tetragonal SnGe3Si6 in I-4m2; r2SCAN+rVV10+SOC; volume: 22.0 Å^3/atom
tetragonal HgZnSi2P4 in I-4; PBEsol; volume: 19.7 Å^3/atom
D022 TaNi3 in I4/mmm, -1.2% biaxial strain in the (100) plane; EAM (force field); volume: 11.7 Å^3/atom; vs measured: unstrained TaNi3 (I4/mmm): volume = 12.26 Å³/atom (diffraction)
CoSi2 in I4/mcm; vdW-DF3-opt1; volume: 12.0 Å^3/atom; vs measured: CoSi2 (Fm-3m): volume = 12.87 Å³/atom (diffraction)
monoclinic In4Sb3P in Cm; PBEsol; volume: 32.1 Å^3/atom
cubic Ir2AlSi in Fm-3m; rev-vdW-DF2; volume: 13.6 Å^3/atom
monoclinic NaSr2LaSe4 in P2/m; HISS; volume: 29.4 Å^3/atom
trigonal SnGeSi in P3m1; SevenNet-l3i5 (machine-learned potential); volume: 26.0 Å^3/atom
monoclinic Sr2MgAlIn2 in Cm, +2.25% uniaxial strain along [010]; PBEsol; volume: 28.3 Å^3/atom
monoclinic SnSi3Ge2N8 in Pm; r2SCAN; volume: 12.0 Å^3/atom
hexagonal CePdBi in P6_3/mmc; HSE06; volume: 25.9 Å^3/atom
tetragonal NbTiC2 in P4/mmm; r2SCAN-L; volume: 10.8 Å^3/atom